At the r2SCAN+U level, iron(III) oxide (Fe$_{2}$O$_{3}$) [I2$_{1}$2$_{1}$2$_{1}$] shows an energy gain of noncollinear order over the lowest collinear state of 0.0 meV per magnetic atom, an energy gain of noncollinear order at fixed geometry of 0.0 meV per magnetic atom, an energy gain of noncoplanar order over the lowest coplanar or collinear state of 0.0 meV per magnetic atom, an energy gain of the lowest magnetic state found (collinear or noncollinear) over the trial's own order of 0.0 meV per magnetic atom, a m$_{net}$ per magnetic atom (spins free to rotate) of 1.25 Bohr magnetons and a magnetisation μ₀M with spins free to rotate of 0.53 T.
At the r2SCAN meta-GGA level, Na$_{4}$PbS$_{4}$ [P-42$_{1}$c] shows a formation energy of -1.0 eV atom⁻¹.
According to DFT (PBE), Yb$_{2}$Be$_{2}$Al$_{2}$O$_{7}$ [R-3m] has a mean atomic volume of 15 Å^3/atom.
According to r2SCAN meta-GGA, CaTiGeO$_{5}$ [C2/c] has a mean atomic volume of 12 Å^3/atom.
As measured, Co2SiO4 (Fd-3m) has a density of 5.174 g/cm³ (spinel, from X-ray cell). At the r2SCAN+U+rVV10 level, cobalt orthosilicate (Co$_{2}$SiO$_{4}$) [Fd-3m] shows a calculated density of 5.19 g cm⁻³ and a ΔE vs. competing phases of 12 meV per atom.
At the DFT (PBE) level, BaSnTeO$_{6}$ [P312] shows a formation energy of -1.8 eV atom⁻¹.
At the r2SCAN+U fit to orders, Monte Carlo level, orthorhombic FeTlO2 [Ima2] (transition: Néel) shows a Néel point from a spin-model fit to magnetic orders of 746 K.
When CdTe (F-43m) is measured, the formation enthalpy is -22.1 kcal/mol (zincblende). According to r2SCAN meta-GGA, zinc-blende cadmium telluride has a formation energy of -0.6 eV atom⁻¹.
According to r2SCAN+rVV10, ThGeOS$_{2}$ [P4/nmm] has a formation energy of -2.1 eV atom⁻¹.
At the r2SCAN+rVV10 level, Th$_{2}$NCl$_{2}$ [P-3m1] shows a mean atomic volume of 23 Å^3/atom.
At the r2SCAN meta-GGA level, Cd2NiOsO6 [P21/c] shows a magnetic moment per atom of 0.0 μB per atom.
According to r2SCAN meta-GGA, Sr$_{4}$NiCo$_{2}$O$_{9}$ [Cm] has a formation energy of -2.2 eV atom⁻¹.
At the r2SCAN+rVV10 level, BaTl$_{3}$InPo$_{3}$ [Fmm2] shows a calculated density of 8.56 g cm⁻³, a ΔE vs. competing phases of 38 meV per atom and an atomisation energy per atom of 3.02 eV atom⁻¹.
At the r2SCAN+rVV10 level, K$_{3}$Ag$_{2}$Te$_{2}$Cl [R-3m] shows a mean atomic volume of 31 Å^3/atom.
As measured, CoSbS (Pmn21) has a volume of 17.15 Å³/atom (diffraction). At the r2SCAN meta-GGA level, CoSbS [P213] (no spin) shows a mean atomic volume of 17 Å^3/atom.
According to HSE06 hybrid DFT, thulium oxyselenide (Tm$_{2}$O$_{2}$Se) [P6$_{3}$/mmc] (remark: 4f levels left out) has a theoretical direct band gap of 3.00 eV.
At the DD-r2SCANH with spin-orbit coupling level, Na2CdSe2 [P2/m] shows an offset of the lowest direct gap above the band gap computed with DD-r²SCANH of 0.00 eV.
At the r2SCAN+U level, KNaV$_{2}$O$_{6}$ [C2/c] shows a formation energy of -2.4 eV atom⁻¹.
Measurements on VO2 (monoclinic M) find a band gap of 0.7 eV (approximate, insulating low-temperature phase). At the PBEsol+DMFT at 600 K, paramagnetic level, paramontroseite vanadium dioxide shows a DMFT quasiparticle mass enhancement m*/m$_{b}$ of 2.2, a Sommerfeld constant per formula unit calculated within DMFT of 28.0 mJ/(mol K²), a max. local √⟨m_z²⟩ (DMFT) of 1.58 Bohr magnetons, a maximum persistent local moment μ$_{loc}$ (one Cartesian component, paramagnetic DMFT) of 0.7 Bohr magnetons and an energy gap from paramagnetic DMFT of 0.0 eV.
According to r2SCAN meta-GGA, Mn$_{2}$Co$_{2}$Zn [P4/m] has a magnetic moment per atom of 1.9 μB per atom.
According to r2SCAN+U+rVV10, tungsten trifluoride (WF$_{3}$) [Pm-3m] has a formation energy of -2.4 eV atom⁻¹.
According to r2SCAN+rVV10, BeSc$_{2}$CS$_{2}$ [R3m] has a calculated density of 3.19 g cm⁻³ and an atomisation energy per atom of 5.71 eV atom⁻¹.
At the r2SCAN+rVV10 level, SbAs2Te3I3 [C2/m] shows a mean atomic volume of 33 Å^3/atom.
At the r2SCAN meta-GGA level, Gd$_{6}$FeBi$_{2}$ [P-62m] shows a K$_{0}$ of 56 GPa.